DFT results

compound & symmetry & experiment & functional & remark & heat of formation [eV/atom] \\
\hline
Mg2RuGa & P63/mmc & - & optB88-vdW & doubtful: it includes the strain energy of another functional's geometry & -0.19 \\
As1 Na2 Tl1 & P2$_1$/m & - & r2SCAN & - & -0.41 \\
Rb2 Sb1 Sc1 Te4 & P2/m & - & PBEsol & - & -0.87 \\
Hf1 Ni5 Sc4 & P4/mmm & - & MACE-MPA-0 (machine-learned potential) & - & -0.49 \\
Cd4 Fe1 O1 Se4 & I$\bar{4}$ & - & r2SCAN & - & -0.71 \\
Ir1 Sr1 Ti1 & P4/nmm & - & PBEsol & - & -0.48 \\
Ga1 N1 Si1 Sr2 & P2$_1$/m & - & AM05 & doubtful: it includes the strain energy of another functional's geometry & -0.74 \\
Ni2BiSbAsP & P21 & - & PBEsol & - & -0.20 \\
Al7 Ni5 Pt2 & P2/m & - & SevenNet-l3i5 (machine-learned potential) & - & -0.75 \\
Rh2 W1 & I4$_1$/amd & - & PET-MAD-S 1.6 (machine-learned potential) & - & -0.19 \\
Au1 Pt2 Sr4 & R$\bar{3}$m & - & SCAN+rVV10 & doubtful: it includes the strain energy of another functional's geometry & -0.81 \\
Nb1 Ti5 & Amm2 & - & HSE06 & doubtful: it includes the strain energy of another functional's geometry & 0.08 \\
Ca1 Cu2 Ge1 S4 & I$\bar{4}$2m & - & r2SCAN+rVV10 & - & -0.93 \\
ZrVTe4 & P2/m & - & rVV10 & - & -0.52 \\
Al1 Ga3 Pt2 Sc2 & Cm & - & SevenNet-0 (machine-learned potential) & - & -0.90 \\
PdNi5Te6Se2 & R3m & - & mBEEF & doubtful: it includes the strain energy of another functional's geometry & -0.29 \\
In2 Mn1 Zr6 & P$\bar{6}$2m & - & HSE06 & doubtful: it includes the strain energy of another functional's geometry & -0.02 \\
Al2 C4 Ta5 Ti1 & P$\bar{3}$m1 & - & r2SCAN+SOC & - & -0.75 \\
La3Zn2Sn2 & Immm & - & HSE06 & doubtful: it includes the strain energy of another functional's geometry & -0.73 \\
Bi1 P3 S4 Y4 & I$\bar{4}$2m & - & PET-OMat-S (machine-learned potential) & - & -1.46 \\
YInO3 & Pnma & - & SevenNet-l3i5 (machine-learned potential) & - & -2.51 \\
Co1 La3 & Pnma & - & r2SCAN & - & -0.03 \\
Hf1 Mo1 Zn1 Zr1 & P4mm & - & r2SCAN+SOC & doubtful: it includes the strain energy of another functional's geometry & -0.19 \\
Mo3 Ru5 & P$\bar{6}$m2 & - & HSE06 & doubtful: it includes the strain energy of another functional's geometry & 0.10 \\
IrPt3Sb8 & R-3 & - & MACE-MPA-0 (machine-learned potential) & - & -0.43 \\
Ag1 B1 S2 & C2/c & - & HSE06 & doubtful: it relaxed to a cell whose proportions differ from the given one's by over 8% & -0.35 \\
Cd1 Hg1 Mg1 Te3 & Cm & - & PBEsol & - & -0.44 \\
Cs2AgAuCl6 & I4/mmm & - & optB88-vdW & - & -1.52 \\
Al2 Ge2 O7 & Fd$\bar{3}$m & - & LDA & doubtful: it includes the strain energy of another functional's geometry & -2.43 \\
titanium monoantimonide (TiSb) & P2$_1$3 & TiSb (P63/mmc): formation enthalpy -126.6 kJ/mol, or -0.6561 eV/atom (powder, 298 K, high-temperature direct synthesis calorimetry) & MS2 & doubtful: it includes the strain energy of another functional's geometry & -0.59 \\
Ga4 S1 Se2 Te1 & P2/m & - & r2SCAN+D3(BJ) & - & -0.62 \\
As2 In5 N3 & R$\bar{3}$m & - & PBEsol & - & 0.23 \\